Task: estimate the PBEsol result for HfU<sub>3</sub>N<sub>4</sub> [Pm-3m].
Answer: volume per atom 13 A^3/atom

Q: What does HSE06 give for ordered CaZn<sub>0.5</sub>Cd<sub>0.5</sub>As<sub>0.75</sub>P<sub>0.25</sub> [Pm]?
A: The volume per atom is 24 A^3/atom.

Q: What does PET-OMat-S (machine-learned potential) give for Pd<sub>7</sub>AuAl<sub>8</sub> [Cm]?
A: The volume per atom is 16 A^3/atom.

Q: What does r²SCAN give for Ti<sub>4</sub>CuGaN<sub>2</sub> [P-6m2]?
A: The volume per atom is 13 A^3/atom.

Task: estimate the PET-OMat-S (machine-learned potential) result for Nb7Mn6 [R-3m].
Answer: volume per atom 15 A^3/atom

Q: What does SevenNet-l3i5 (machine-learned potential) give for CaZrV<sub>2</sub>O<sub>8</sub> [I-4m2]?
A: The volume per atom is 13 A^3/atom.

Task: estimate the PBEsol result for Ba<sub>2</sub>AsH [P4/nmm].
Answer: volume per atom 27 A^3/atom

Q: What does PBEsol give for rhombohedral LaNiO<sub>3</sub> (remark: doubtful)?
A: The volume per atom is 11 A^3/atom.
Measurements on it find a volume of 11.25 Å³/atom (diffraction).

Task: estimate the r²SCAN result for Cd2HgS3 [Cmc21].
Answer: volume per atom 26 A^3/atom

Q: What does PBEsol give for ordered Hf<sub>0.5</sub>Ti<sub>0.5</sub>ZrNiSi<sub>3</sub> [Cm]?
A: The volume per atom is 15 A^3/atom.

Task: estimate the PET-OMat-S (machine-learned potential) result for Pd<sub>6</sub>HfGe<sub>4</sub> [P-6m2].
Answer: volume per atom 16 A^3/atom

Task: estimate the PBEsol result for Y<sub>2</sub>Pt<sub>2</sub>Sn [P4/mbm].
Answer: volume per atom 21 A^3/atom

Task: estimate the r2SCAN+SOC result for Ag<sub>3</sub>Al [P-6m2].
Answer: volume per atom 17 A^3/atom

Task: estimate the PBEsol result for ZrO<sub>2</sub> [C2/m].
Answer: volume per atom 15 A^3/atom
In the lab, ZrO2 (P21/c) shows a volume of 11.88 Å³/atom (diffraction).

Task: estimate the SevenNet-0 (machine-learned potential) result for melilite-type Ba<sub>2</sub>MgSi<sub>2</sub>O<sub>7</sub>.
Answer: volume per atom 16 A^3/atom

Q: What does PBEsol give for LaPt2Ge [Pnma]?
A: The volume per atom is 19 A^3/atom.